Compound; Space group; Method; Remark; Calculated VBM–CBM gap [eV]; lab value
orthorhombic LaHfSi₄C₂N₅; No. 36; r2SCAN; -; 1.6; -
r-boron monosulfide; -; HSE06; -; 2.9; band gap 3.1 eV (rhombohedral layered r-BS, powder, 300 K, UV-visible absorption spectroscopy)
tetragonal ZnSiBi₂; No. 122; r²SCAN+rVV10; -; 0.0; -
monoclinic BaPbV₂O₇; No. 9; DD-r²SCANH with spin-orbit coupling; -; 5.0; -
OsIrGeP3; Pm; HSE06; -; 0.4; -
monoclinic Na₇BiMg₂HgTeO₁₂; No. 5; HSE06; -; 2.7; -
orthorhombic CuGaTeSe; No. 25; r2SCAN; -; 0.0; CuGaTeSe (I-42d): band gap 1.4 eV (film, optical transmittance and reflectance)
BeAl2SiO6; P42/nmc; HSE06; -; 7.8; -
GaAlN2; P3m1; B3LYP; -; 4.5; -
orthorhombic LiZnInAsP; No. 25; evGW0; -; 1.3; -
orthorhombic NaCoPtO₄; No. 74; r2SCAN; -; 1.6; -
tetragonal calcium metavanadate; No. 139; HSE06; -; 2.0; -
triclinic Cs₅NiO₂(O₂)₂; No. 2; r²SCAN+U; -; 0.5; -
tetragonal Mg₂Cd₃Se₅; No. 119; HSE06; -; 2.2; -
trigonal AlSiS₃; No. 162; HSE06; -; 3.1; -
trigonal BiSnSbO₆; No. 149; HSE06; -; 3.5; BiSnSbO6 (cubic pyrochlore, Fd-3m): band gap 2.83 eV (powder, UV-vis diffuse reflectance)
KBi(CO3)2; P21; rev-vdW-DF2; -; 3.6; -
rhombohedral BaPbTi₂O₆; No. 160; r²SCANh; -; 3.6; -
orthorhombic Na₂AgBi; No. 63; HSE06; -; 0.8; -
orthorhombic AlGe₈Sb; No. 31; r²SCAN+rVV10; -; 0.2; -
hexagonal Ta₃AsSe₂; No. 189; PBEsol; -; 0.0; -
cubic Ti₃AgN; No. 221; r2SCAN; -; 0.0; -
trigonal Cs₃NdSb₂O₆; No. 164; HSE06; 4f levels left out; 3.9; -
Ag6SnBi; Pmm2; r2SCAN; -; 0.0; -
monoclinic Ir₄GeSi₃; No. 6; r2SCAN; -; 0.0; -
monoclinic Li₄HgP₂; No. 9; HSE06; -; 1.5; -
orthorhombic Tl₂In; No. 71; optB86b-vdW; -; 0.0; -
cubic Sr₄Ir₆O₁₉; No. 197; r2SCAN; -; 0.0; -
triclinic Cu₂InAlSeS₃; No. 1; HSE06; -; 1.9; -
rhombohedral CsAgTe; No. 160; r²SCAN+rVV10; -; 0.9; -
monoclinic Cd₄InGaAs₂S₄; No. 8; HSE06; -; 1.2; -
TaS; P-6m2; r2SCAN; -; 0.0; -